HLE17 gives tetragonal CaCuN (space group No. 131) a mean electron effective mass of 0.36 m_e.
PET-OMAD-S (machine-learned potential) predicts that Heusler ScPd₂In (space group No. 225) has a volume of 17.0 Å³/atom.
evGW@r²SCAN gives trigonal BaSr₂Sb₂ (space group No. 164) a calculated band gap of 1.30 eV.
r²SCAN+SOC predicts that cubic Ga₄P₃As (space group No. 215) (on the lattice of Ga4P3Sb) has a calculated smallest direct gap of 1.350 eV.
GGA-PBEsol predicts that rhombohedral K₂LiYI₆ (space group No. 146) (remark: without LO-TO splitting) has a highest zone-center phonon frequency of 193 cm-1.
HSE gives trigonal TaNbSi₂C₄ (space group No. 156) (-3% biaxial strain in the (10-10) plane) a calculated band gap of 0.00 eV.
r²SCAN gives cubic YHfIrZn (space group No. 216) a formation energy of -0.57 eV/atom.
r²SCAN+rVV10 predicts that monoclinic tin(IV) sulfide (SnS₂) (space group No. 14) has a volume of 27.3 Å³/atom.
SOGGA predicts that rhombohedral Sr₃VPO₈ (space group No. 160) (remark: without LO-TO splitting) has a highest zone-center phonon frequency of 1007 cm-1.
GGA-PBEsol predicts that RbScC2S5O (space group P1) has a mean electronic relative permittivity of 5.406 and a long-wavelength refractive index (mean over directions) of 2.325.
r²SCAN predicts that monoclinic Ca₆SSe₅ (space group No. 12) has a mean distance from Ca to its 6 nearest neighbours of 2.948 Å.
SevenNet-l3i5 (machine-learned potential) predicts that orthorhombic Cu₂SiS₃ (space group No. 36) has a lowest optical phonon at the zone centre (negative if imaginary) of 66.61 cm⁻¹.
r²SCAN gives monoclinic MgSnSiO₅ (space group No. 9) a lowest optical phonon at the zone centre (negative if imaginary) of 100.3 cm⁻¹, a mean electronic relative permittivity of 3.058 and a long-wavelength refractive index (mean over directions) of 1.749.
DFT-LDA predicts that Ba2AgAu (space group P3m1) has a calculated band gap of 0.00 eV.
optB88-vdW gives rhombohedral Cd₃PbSe₄ (space group No. 160) a mean electron effective mass of 0.19 m_e.
DFT-LDA gives B1 scandium phosphide a volume of 17.6 Å³/atom. Experimentally, it has a volume of 18.74 Å³/atom (diffraction).